Crystal & Space group & System & experiment & Theory & Result \\
\hline
orthorhombic ZrC$_2$N$_4$ & Pbcn, No. 60 & - & - & r2SCAN+rVV10 & magnetization M 0.00 Bohr magnetons per atom \\
monoclinic strontium scandium titanium sulfide SrSc$_2$TiS$_6$ & C2/m, No. 12 & - & - & r2SCAN+rVV10 & ρ 2.91 g cm⁻³; signed distance to the hull of all other phases (positive above) 33 meV atom⁻¹; atomization energy per atom 5.44 eV/atom \\
cubic intermetallic Mn$_2$VGa & Fm$\bar{3}$m, No. 225 & - & volume 14.15 Å³/atom (diffraction) & DFT-r2SCAN & cell volume per atom 13.8 Å^3/atom \\
monoclinic tungsten carbide W$_9$C & C2/m, No. 12 & - & - & DFT-r2SCAN & cell volume per atom 14.9 Å^3/atom \\
monoclinic ordered In$_{0.25}$Al$_{0.75}$N & Cm, No. 8 & (10$\bar{1}$) slab & - & DFT-r2SCAN & γ$_{surf}$ 1.94 J m-2 \\
CrTiF7 & C222_1, No. 20 & - & - & r2SCAN+U+rVV10 & heat of formation -3.30 eV/atom \\
cubic SiO$_2$ & I$\bar{4}$3m, No. 217 & - & SiO2 (P42/mnm): optical gap 8.75 eV (single crystal, 290 K, optical absorption threshold) & DFT-HSE06 & calculated minimum direct energy gap 7.78 eV \\
Cu5Si2S & R-3m & - & - & DFT-r2SCAN & magnetization M 0.00 Bohr magnetons per atom \\